Computed values

crystal	symmetry	system	method	remark	result	experiment
GaS	R3̄m, no. 166	+2.25% shear, axes [11̄00] and [0001]	HSE06+D3(BJ)	-	calculated minimum direct energy gap 2.616 eV	GaS (3-layer polytype, R-3m): band gap 2.55 eV (film, room-temperature photoluminescence)
Ga₂Ti₆As	P6̄2m, no. 189	-	rSCAN	doubtful: it includes the strain energy of another functional's geometry	E_f -0.64 eV/atom	-
Au₂GeTe₃	Imm2, no. 44	-	GGA-PBEsol	-	mean atomic volume 29.8 Å³/atom	-
Ag₅Cd	P4/mmm, no. 123	-	HSE	-	density of states N(E) averaged over approximately EF ± 0.2 eV 0.252 states/eV per atom	-
AlV₂C MAX phase	-	+4.5% [11̄00] uniaxial strain, lateral dimensions fixed	GGA-PBEsol	-	density of states N(E) averaged over approximately EF ± 0.2 eV 0.595 states/eV per atom; strain energy Es 24.89 meV per atom; longitudinal stress in uniaxial tension (+) or compression (−) 14.32 GPa	-
PdRu₅Si₄	P4/mmm, no. 123	-	GGA-PBEsol	-	B0 265 GPa	-
PbRaSe₂	R3̄m, no. 166	-	SOGGA	-	minimum optical phonon frequency ω_min at the Γ point (imaginary modes negative) 42.54 cm^-1	-
PdMoTi₂	Fm3̄m, no. 225	-	GGA-PBEsol	-	λep 0.141; mean free path of electrons at room temperature 14.38 nm	-
GaPtMg₂O₆	R3, no. 146	-	r²SCAN+D3(BJ)-ATM	-	mean atomic volume 10.1 Å³/atom	-
AgNCO	P2₁/m, no. 11	[100] axis strained uniaxially by -4.5%	HSE06+D3	-	minimum optical phonon frequency ω_min at the Γ point (imaginary modes negative) 40.68 cm^-1	-
Nb₂CSi	Imm2, no. 44	-	HSE03	-	mean atomic volume 13.0 Å³/atom	-
In₂SrBaN₂	Imma, no. 74	-	SCAN+rVV10	-	E_f -0.61 eV/atom	-
InAl6N7	R3m	-0.5% uniaxial strain along [0001]	HSE12s	-	calculated minimum direct energy gap 2.701 eV	-
MnCaF₆	R3̄m, no. 166	-	GGA-PBEsol	doubtful: the cell is unstable against strain in DFT	stiffness matrix element C11 33.61 GPa; stiffness matrix element C12 95.80 GPa; stiffness matrix element C13 54.92 GPa; stiffness matrix element C33 153.0 GPa; stiffness matrix element C44 17.94 GPa	-
ZnFeBaF₆	P312, no. 149	-	MACE-MPA-0 (machine-learned potential)	-	B0 52 GPa	-
Hg₃Pb₄S₆Se	R3m, no. 160	under 1 GPa pressure	B3PW91	-	calculated minimum direct energy gap 1.482 eV	-
LuLaP₂	P4/mmm, no. 123	-	HSE	-	density of states N(E) averaged over approximately EF ± 0.2 eV 0.035 states/eV per atom; Hill shear modulus 57.62 GPa; VRH Young's modulus 140.2 GPa; stiffness matrix element C11 154.8 GPa; stiffness matrix element C12 65.05 GPa; stiffness matrix element C13 27.78 GPa	-
AgHfPO5	C2/c	-	MACE-MPA-0 (machine-learned potential)	-	mean atomic volume 13.7 Å³/atom	-
WTa₂B₂	P4/mbm, no. 127	-	revTPSS	-	density of states N(E) averaged over approximately EF ± 0.2 eV 0.215 states/eV per atom	-
InAlSc	F4̄3m, no. 216	-	r²SCAN	-	crystal density 4.524 g/cc; ⟨dNN⟩ 2.813 Å; unit-cell edge length a 6.497 Å; mean distance between the aluminum site and the 8 closest atoms 2.813 Å	-
Ag2Cu5Al	I4/mmm	-	GGA-PBEsol	without LO-TO splitting	highest phonon wavenumber at q = 0 (without LO–TO splitting) 292 cm^-1	-
Al₂Fe	Fmmm, no. 69	-	GGA-PBEsol	-	density of states N(E) averaged over approximately EF ± 0.4 eV 0.575 states/eV per atom; highest phonon frequency at q = 0 for the cell used in the calculation 422.3 cm^-1; largest on-site spin moment 0.942 Bohr magnetons	-
BiFeLa₃	R3m, no. 160	(0001) in-plane biaxial strain of +2%	LDA	-	density of states N(E) averaged over approximately EF ± 0.2 eV 0.864 states/eV per atom; strain energy Es 7.941 meV per atom; half-trace of the in-plane stress tensor (compression negative) 2.306 GPa	-
ordered Ge₀.₁Si₀.₉	I4̄, no. 82	-	r²SCAN	-	mean atomic volume 20.3 Å³/atom	-
HgCs₂ClBr₃	Immm, no. 71	(100) in-plane biaxial strain of -0.5%	HSE	-	calculated minimum direct energy gap 3.132 eV	-
AgTiBr₆	P1̄, no. 2	-	GGA-PBEsol	-	minimum optical phonon frequency ω_min at the Γ point (imaginary modes negative) 46.58 cm^-1	-
SnPb₃Se₄	R3̄m, no. 166	(0001) in-plane biaxial strain of -1%	GW (G0W0 from r²SCAN)	-	calculated electronic band gap 0.26 eV	-
ZnCd2C3N6	C2/m	-1% biaxial strain in the (010) plane	r²SCAN+D3(BJ)-ATM	-	strain energy Es 1.782 meV per atom; half-trace of the in-plane stress tensor (compression negative) -2.358 GPa	-
r-BN	R3m	+1% uniaxial strain along [11-20]	r²SCAN+rVV10	-	strain energy Es 2.299 meV per atom; longitudinal stress in uniaxial tension (+) or compression (−) 8.683 GPa	-
CuBS₂	I4̄2d, no. 122	[110] axis strained uniaxially by -0.5%	GGA-PBEsol	without LO-TO splitting	highest phonon wavenumber at q = 0 (without LO–TO splitting) 662 cm^-1	-
ordered Hf₀.₅Zr₁.₅Ag	P4mm, no. 99	-	LDA (VWN)	-	density of states N(E) averaged over approximately EF ± 0.2 eV 0.635 states/eV per atom	-
FePdOTe	P4/nmm, no. 129	-	PBEsol+SOC	-	density of states N(E) averaged over approximately EF ± 0.2 eV 0.800 states/eV per atom; largest on-site spin moment 2.819 Bohr magnetons; max. abs. orbital moment on a single atom 0.032 Bohr magnetons	-